PdRuF₆ (R3̄)
functional: DFT-PBEsol
volume: 12.8 Å³/atom

lithium sulfide (P6₃/mmc)
functional: DFT-PBEsol
volume: 15.6 Å³/atom
experiment: Li2S (Fm-3m): volume = 15.62 Å³/atom (diffraction)

Ti₄Ru₈Sn₃Ge (Pm3̄m)
functional: DFT-r2SCAN
volume: 15.0 Å³/atom

GaB₄As₃PSb (P1)
functional: DFT-HSE06
volume: 15.5 Å³/atom